rhombohedral BaBi$_{2}$O$_{4}$ [R$\bar{3}$m, rhombohedral] was studied in HSE06+D3, where its unit cell dimension a equals 4.010 Å, its length of lattice vector c equals 31.01 Å, its calculated density equals 7.144 g/cc, its average distance from each atom to its closest neighbor equals 2.188 Å and its average interlayer distance d equals 10.34 Å.

Within DFT (PBEsol), tetragonal SbGaO$_{2}$S [P4mm, tetragonal] is found to have a unit cell dimension a of 3.722 Å, a length of lattice vector c of 5.531 Å, a calculated density of 5.539 g/cc, an average distance from each atom to its closest neighbor of 2.097 Å and an average nearest-neighbor distance for sulfur atoms of 2.213 Å.

Sb substituting for Sn (6-fold site) in LaRuSn3 [I4mm] (1 in 15) was studied in r2SCAN meta-GGA, where its unit cell dimension a equals 4.773 Å, its length of lattice vector c equals 11.05 Å, its average distance from the dopant site to its 2 nearest neighbors equals 2.560 Å and its volume change per atom equals -0.005 %.

Substitutional Sn on the Sb site (SnSb) (site 1 of 4) in rhombohedral Al$_{7}$P$_{2}$AsSb$_{4}$ [R3m, rhombohedral] (1/16 substitution) was studied in r2SCAN meta-GGA, where its unit cell dimension a equals 4.165 Å, its length of lattice vector c equals 72.10 Å, its average distance from the dopant site to its 4 nearest neighbors equals 2.626 Å and its volume change per atom equals -0.048 %.

N substituting for O in Mg2SiO4 [I-42d] (1 in 24) was studied in HSE06 hybrid DFT, where its unit cell dimension a equals 6.980 Å, its length of lattice vector c equals 6.540 Å, its avg. dopant–NN distance equals 1.733 Å and its volume change per atom equals 1.296 %.

Within r2SCAN meta-GGA, As substituting for Si (6-fold site) in Zr2Ni12Si7 [P-3] (1 in 14) is found to have a unit cell dimension a of 9.156 Å, a length of lattice vector c of 3.557 Å, an average distance from the dopant site to its 6 nearest neighbors of 2.303 Å and a volume change per atom of 0.605 %.

Substitutional Fe on the Ni site (FeNi) in tetragonal HfNiSi$_{2}$ [P4/nmm, tetragonal] (1/8 substitution) was studied in r2SCAN meta-GGA, where its unit cell dimension a equals 3.664 Å, its length of lattice vector c equals 8.778 Å, its average distance from the dopant site to its 12 nearest neighbors equals 2.597 Å and its volume change per atom equals -0.210 %.

Within r2SCAN meta-GGA, orthorhombic BaZnSn$_{2}$ [Cmcm, orthorhombic] is found to have a unit cell dimension a of 5.061 Å, a lattice parameter b of 19.41 Å, a length of lattice vector c of 4.745 Å, a calculated density of 6.271 g/cc, an average distance from each atom to its closest neighbor of 2.936 Å and a shortest interatomic distance of 2.664 Å.

Within HSE06 hybrid DFT, substitutional Lu on the Sc site (LuSc) (site 1 of 2) in rhombohedral Sc$_{4}$In$_{3}$N$_{7}$ [R3, rhombohedral] (25% Lu-doped) is found to have a unit cell dimension a of 8.600 Å, a length of lattice vector c of 7.964 Å, an average distance from the dopant site to its 6 nearest neighbors of 2.321 Å and a volume change per atom of 2.715 %.

LaPdIn4Ga2 [P4/mmm] was studied in r2SCAN meta-GGA, where its unit cell dimension a equals 4.595 Å and its length of lattice vector c equals 8.624 Å.

Within r2SCAN meta-GGA, substitutional Y on the La site (YLa) (next to 4 Ag, 6 La and 4 Zn) in tetragonal La$_{4}$AgZn$_{3}$ [P4/mmm, tetragonal] (1/16 substitution) is found to have a unit cell dimension a of 3.763 Å, a length of lattice vector c of 14.93 Å, an average distance from the dopant site to its 14 nearest neighbors of 3.403 Å and a volume change per atom of -1.378 %.

Within r2SCAN meta-GGA, substitutional Ga on the Cd site (GaCd) (next to 4 S) in orthorhombic Cd$_{3}$S$_{2}$Se [Pmn2$_{1}$, orthorhombic] (1/12 substitution) is found to have a unit cell dimension a of 4.222 Å, a lattice parameter b of 12.65 Å, a length of lattice vector c of 5.914 Å, an average distance from the dopant site to its 4 nearest neighbors of 2.372 Å and a volume change per atom of -0.553 %.

Substitutional Hg on the Al site (HgAl) in tetragonal Ba$_{2}$Al [I4/mmm, tetragonal] (1/9 substitution) was studied in r2SCAN meta-GGA, where its unit cell dimension a equals 4.250 Å, its length of lattice vector c equals 15.16 Å, its average distance from the dopant site to its 8 nearest neighbors equals 3.558 Å and its volume change per atom equals 0.312 %.

Within DFT (PBEsol), Au substituting for Cd in Y2CdGe2 [P4/mbm] (1 in 6) is found to have a unit cell dimension a of 7.161 Å, a length of lattice vector c of 4.182 Å, an average distance from the dopant site to its 4 nearest neighbors of 2.790 Å and a volume change per atom of -0.779 %.

Within r2SCAN meta-GGA, substitutional Hf on the Ba site (HfBa) in tetragonal BaCaAu$_{2}$ [P4/mmm, tetragonal] (1/8 substitution) is found to have a unit cell dimension a of 3.782 Å, a length of lattice vector c of 7.453 Å, an average distance from the dopant site to its 14 nearest neighbors of 3.303 Å and a volume change per atom of -2.687 %.

Tb2O3 [P-3m1] was studied in DFT (PBEsol), where its unit cell dimension a equals 3.662 Å, its length of lattice vector c equals 5.765 Å, its calculated density equals 9.075 g/cc, its average distance from each atom to its closest neighbor equals 2.271 Å and its shortest interatomic distance equals 2.202 Å. In the lab, Tb2O3 (cubic, Ia-3) shows a density of 7.91 g/cm³ (298 K).

monoclinic Sc$_{6}$Sb$_{5}$Te [C2/m, monoclinic] was studied in r2SCAN meta-GGA, where its unit cell dimension a equals 7.203 Å, its lattice parameter b equals 12.48 Å, its length of lattice vector c equals 7.205 Å, its calculated density equals 5.472 g/cc, its average distance from each atom to its closest neighbor equals 2.916 Å and its conventional unit-cell parameter β equals 109.5 °.

rhombohedral MgPt$_{3}$Ga$_{3}$ [R$\bar{3}$, rhombohedral] was studied in r2SCAN meta-GGA, where its unit cell dimension a equals 6.768 Å, its length of lattice vector c equals 17.24 Å, its calculated density equals 11.93 g/cc, its average distance from each atom to its closest neighbor equals 2.545 Å and its shortest interatomic distance equals 2.512 Å.

Within DFT (PBEsol), a thin (001)-oriented layer of AgBS$_{2}$ (slab thickness of about 9 Å, surface indexed in the ordered cell) is found to have a unit cell dimension a of 5.818 Å, a lattice parameter b of 5.818 Å, an average distance from each atom to its closest neighbor of 1.973 Å and a distance between the outermost atomic planes of 8.483 Å.

Substitutional Ag on the Rh site (AgRh) in cubic Nb$_{6}$FeRh [Pm$\bar{3}$, cubic] (1/4 substitution) was studied in r2SCAN meta-GGA, where its unit cell dimension a equals 5.114 Å, its average distance from the dopant site to its 12 nearest neighbors equals 2.903 Å and its volume change per atom equals 0.618 %.

Within r2SCAN meta-GGA, monoclinic ScRhNiSi$_{3}$ [C2/m, monoclinic] is found to have a unit cell dimension a of 5.518 Å, a lattice parameter b of 5.519 Å and a length of lattice vector c of 12.02 Å.

delta-Ni$_{5}$Ga$_{3}$ was studied in r2SCAN meta-GGA, where its unit cell dimension a equals 6.684 Å, its lattice parameter b equals 7.441 Å and its length of lattice vector c equals 3.698 Å. In the lab, it shows a = 6.72, b = 7.53, c = 3.77 Å (diffraction, on the paper's own axes).

Substitutional Pb on the Bi site (PbBi) in monoclinic K$_{2}$ScBiTe$_{4}$ [P2/m, monoclinic] (1/4 substitution) was studied in r2SCAN meta-GGA, where its unit cell dimension a equals 7.749 Å, its lattice parameter b equals 4.430 Å, its length of lattice vector c equals 8.555 Å, its average distance from the dopant site to its 6 nearest neighbors equals 3.174 Å and its volume change per atom equals 0.158 %.

Within HSE06 hybrid DFT, substitutional Sn on the Be site (SnBe) in zinc blende beryllium selenide (1/16 substitution) is found to have a unit cell dimension a of 5.245 Å, an average distance from the dopant site to its 4 nearest neighbors of 2.746 Å and a volume change per atom of 6.013 %.